First-principles data

Ba₂Ge₂Te₅ [Pna2₁]; r2SCAN+rVV10; volume: 34 Å^3/atom
Cu₀.₂₅Ag₀.₇₅GaTe₂ [I4̄2d], configurationally random alloy; r2SCAN+rVV10; volume: 29 Å^3/atom
SrSb₂F₁₀ [Cc]; r2SCAN+rVV10; volume: 15 Å^3/atom
BaZn₂Si₂O₇ [Cmcm]; r²SCAN; volume: 14 Å^3/atom; vs observed: BaZn2Si2O7 (Cmc21): volume 13.93 Å³/atom (diffraction)
Ca2NiPtO6 [C2/m]; r²SCAN; volume: 11 Å^3/atom
ε-Fe2N [P-31m]; r²SCAN; volume: 10 Å^3/atom; vs observed: volume 9.75 Å³/atom (diffraction)
YMgZn₀.₄₇₆Al₀.₅₂₄ [P6̄2m], configurationally random alloy; r²SCAN; volume: 23 Å^3/atom
Hf₀.₅Zr₀.₅Se₃ [P2₁/m], configurationally random alloy; r2SCAN+rVV10; volume: 24 Å^3/atom
Mo [Im-3m]; r²SCAN; volume: 16 Å^3/atom; vs observed: volume 15.58 Å³/atom (diffraction)
MgTeSe (Se content 51.1%) [F4̄3m], configurationally random alloy; r2SCAN+rVV10; volume: 29 Å^3/atom
RhTeAt [C2/m]; r2SCAN+rVV10; volume: 29 Å^3/atom
Sc₀.₅Sr₀.₅Ge [Cmcm], configurationally random alloy; r²SCAN; volume: 24 Å^3/atom
Re₂Se₃S [P1̄]; r2SCAN+rVV10; volume: 20 Å^3/atom
Ti8C2N3 [C2/m]; r²SCAN; volume: 12 Å^3/atom
olivine-type Mg₂SiSe₄; r²SCAN; volume: 23 Å^3/atom
CuAuBr₂Cl₂ [C2/c]; r2SCAN+rVV10; volume: 26 Å^3/atom